First-principles data

A neutral W vacancy in TiWBSe (P-6m2) (32-atom cell, from the pure elements) was studied in PBEsol, where its formation enthalpy equals 1.10 eV.
Within HSE06@PBE, a 2D sheet of Ge2SSe (Pmc21) (4 layers) (remark: doubtful) is found to have an E_vac − E_CBM of 3.24 eV.
Within PBE, neutral Li_i in Na6SbBi (P-6m2) (24-atom cell, from the pure elements) is found to have a formation enthalpy of 0.30 eV.
Within MACE-MPA-0 (machine-learned potential), Cr (Im-3m) is found to have an atomic volume of 11.8 Å3/atom. As measured, it has a volume of 11.99 Å³/atom (diffraction).
Within PET-MAD-S 1.6 (machine-learned potential), Cl_S in ZrSiS (P4/nmm) (1 in 8) is found to have a substitution energy of 0.50 eV.
Within PBE+D3(BJ), a sheet of YInTe2Cl2 (Pc) (2 layers) (remark: doubtful) is found to have an ionization potential (IP) of 5.31 eV.
B3 AlP was studied in rSCAN, where its calculated maximum gap around the Fermi energy equals 1.882 eV and its calculated energy separation between the highest filled and lowest empty states equals 1.882 eV. When AlP (F-43m) is measured, the band gap is 2.5 eV (0 K).
Within r2SCAN, SnPb2SiGe4 (I-4) is found to have a calculated Eg of 0.00 eV.